Computed values

Hf-Ta-Cu compound HfTa₂Cu (P4/mmm) | PET-OMat-S (machine-learned potential) | V/N 17.7 Å^3/atom
cesium magnesium hydride (Cs₂MgH₄) (I4/mmm), -1.6% uniaxial strain parallel to [100] | LDA | calculated min. direct gap 2.929 eV
CaMg4Ge3 (P4/mmm) | r2SCAN | crystallographic density Dx 3.378 g/cc | average nearest-neighbor distance 2.745 Å | a-axis lattice constant 4.465 Å | c 8.760 Å | average distance from the Ca site to its 16 nearest neighbors 3.478 Å
cesium sodium indium hydride (Cs₂NaInH₆) (Fm3̄m), at 1.5 GPa | HSE06 | calculated band gap 2.31 eV
orthorhombic MgSiN₂ (Pna2₁) | PBEsol | static k value 8.8; vs observed: static permittivity = 10 (powder)
Sr-In-Bi compound SrIn₄Bi₂ (C2/m) | PBEsol | mean density of states in a window of roughly ±0.2 eV centred on EF 0.513 states/eV per atom
francium yttrium fluoride (Fr₃YF₆) (I4/m) | HSE12s | calculated min. direct gap 7.988 eV
Ti-Mo-Ru compound Ti₃MoRu₄ (P4/mmm) | r2SCAN | formation enthalpy -0.57 eV/atom
barium tantalum niobium oxide (Ba₃TaNbO₈) (R3m) | MACE-MPA-0 (machine-learned potential) | formation enthalpy -3.06 eV/atom
BaPAs (P2₁/m) | LDA (remark: doubtful: it relaxed to a cell whose proportions differ from the given one's by over 8%) | V/N 25.8 Å^3/atom
WAlO4 (C2/m) | SCAN0 | calculated band gap 3.33 eV
niobium tungsten selenide (NbWSe₄) (P2/m), at the lattice parameters of NbWS₄ | PBEsol | mean density of states in a window of roughly ±0.2 eV centred on EF 0.519 states/eV per atom
CdAgCuSiSe₂Te₂ (P1) | MACE-MPA-0 (machine-learned potential) | formation enthalpy -0.29 eV/atom
Si₂CGe (Fmm2) | r2SCAN | V/N 16.4 Å^3/atom
C54 TiSi₂ (Fddd), +1.2% uniaxial strain parallel to [100] | AM05 | V/N 13.9 Å^3/atom; vs observed: unstrained TiSi2 (Fddd): volume = 14.14 Å³/atom (diffraction)
AlGaSi2O6 (P31m) | PBEsol+D3(BJ) | average high-frequency dielectric constant 3.343 | directionally averaged long-wavelength refractive index 1.828 | birefringence n∥ − n⊥ relative to the optic axis 0.033